First-principles data

When SrHfO3 (space group R-3c) is calculated with r2SCAN, the cell volume per atom is 14 Å³ per atom.
In the lab, unstrained CdO (Fm-3m) shows a volume of 12.95 Å³/atom (diffraction). When wurtzite cadmium oxide ((10-10) biaxial strain, ε = +4.5%) is calculated with LDA, the cell volume per atom is 16 Å³ per atom.
When trigonal ordered W0.75Mo0.25S0.75Se1.25 (space group P3m1) is calculated with GFN1-xTB (tight binding) (remark: doubtful: it relaxed to a cell whose proportions differ from the given one's by over 8%), the cell volume per atom is 18 Å³ per atom.
When monoclinic Mg2CoZn2Cu (space group C2/m) is calculated with PBEsol, the cell volume per atom is 14 Å³ per atom.
We ran PBEsol+U on rhombohedral LaIrCuZn (space group R3m) and found that its cell volume per atom is 19 Å³ per atom.
We ran PET-OMAD-S+D3(BJ) (machine-learned potential) on monoclinic ordered Ba0.25Sr0.5Ca0.25Se (space group P2/m) (uniaxial strain ε = -2% along [100]) and found that its cell volume per atom is 29 Å³ per atom.
When Cd3S2Se (space group P31m) is calculated with Stillinger-Weber (force field), the cell volume per atom is 26 Å³ per atom.
We ran r2SCAN+SOC on hexagonal MgSc2B6 (space group P6/mmm) and found that its cell volume per atom is 10 Å³ per atom.
We ran AM05 on tetragonal ZrPt2Ni (space group P4/mmm) and found that its cell volume per atom is 15 Å³ per atom.
We ran PET-OMat-S (machine-learned potential) on tetragonal Sr2PtAuN (space group P4/mmm) and found that its cell volume per atom is 23 Å³ per atom.
We ran r2SCAN on tetragonal B4P2AsSb (space group P-4m2) (uniaxial strain ε = -1.5% along [001]) and found that its cell volume per atom is 13 Å³ per atom.
When tetragonal SrRh2B2N (space group I4/mmm) is calculated with LDA, the cell volume per atom is 12 Å³ per atom.
We ran PET-OMat-S (machine-learned potential) on tetragonal ordered TiPdNiIn0.5Al0.5 (space group P-4m2) and found that its cell volume per atom is 15 Å³ per atom.
We ran r2SCAN+rVV10 on trigonal ScIn2N3 (space group P-3m1) ((0001) biaxial strain, ε = -2.25%) and found that its cell volume per atom is 12 Å³ per atom.
When triclinic BaPtS6 (space group P-1) is calculated with MS0, the cell volume per atom is 30 Å³ per atom.
As measured, GeO2 (P42/mnm) has a volume of 9.23 Å³/atom (diffraction). We ran HSE06 on rutile germanium dioxide and found that its cell volume per atom is 9 Å³ per atom.
We ran MACE-MPA-0+D3(BJ) (machine-learned potential) on tetragonal LiYS2 (space group I41/amd) and found that its cell volume per atom is 20 Å³ per atom.
When orthorhombic Al3Ni2 (space group Immm) ((100) biaxial strain, ε = -2%) is calculated with r2SCAN, the cell volume per atom is 13 Å³ per atom.
When In5AlSb6 (space group R3) is calculated with r2SCAN, the cell volume per atom is 34 Å³ per atom.
We ran r2SCAN+D3(BJ) on monoclinic ZnN6 (space group P21/c) ((001) biaxial strain, ε = +1%) and found that its cell volume per atom is 14 Å³ per atom.
We ran mBEEF on hexagonal TaWPt6 (space group P-6m2) and found that its cell volume per atom is 15 Å³ per atom.
When triclinic ordered LiTa0.5Nb0.5O3 (space group P1) is calculated with r2SCAN+D3(BJ), the cell volume per atom is 12 Å³ per atom.
When rhombohedral Ca3Nb2O8 (space group R-3m) is calculated with r2SCAN+rVV10, the cell volume per atom is 14 Å³ per atom.
We ran r2SCAN-L on tetragonal BaInGa3 (space group I-4m2) ((001) biaxial strain, ε = +2%) and found that its cell volume per atom is 25 Å³ per atom.
When V5Al (space group Cmmm) (at 15 GPa) is calculated with HSE06, the cell volume per atom is 13 Å³ per atom.
When tetragonal ZrPtO4 (space group I41md) is calculated with HSE06, the cell volume per atom is 12 Å³ per atom.
We ran PET-OMat-S (machine-learned potential) on orthorhombic ordered Mg0.5Cd0.5As2 (space group F222) (1/1 SL) and found that its cell volume per atom is 26 Å³ per atom.
We ran HSE06 on tetragonal LaScPt2Zn (space group I-4m2) ((001) biaxial strain, ε = +1.5%) and found that its cell volume per atom is 21 Å³ per atom.
When HfSi2C3 (space group P3m1) is calculated with r2SCAN, the cell volume per atom is 12 Å³ per atom.
We ran HISS on hexagonal ZrNi3Si2 (space group P6/mmm) (remark: doubtful) and found that its cell volume per atom is 13 Å³ per atom.
We ran SevenNet-l3i5 (machine-learned potential) on tetragonal MgAg2SiS4 (space group I-42m) and found that its cell volume per atom is 22 Å³ per atom.
As measured, FePt (P4/mmm) has a volume of 13.70 Å³/atom (diffraction). When fct iron platinum is calculated with MS-PBEl, the cell volume per atom is 14 Å³ per atom.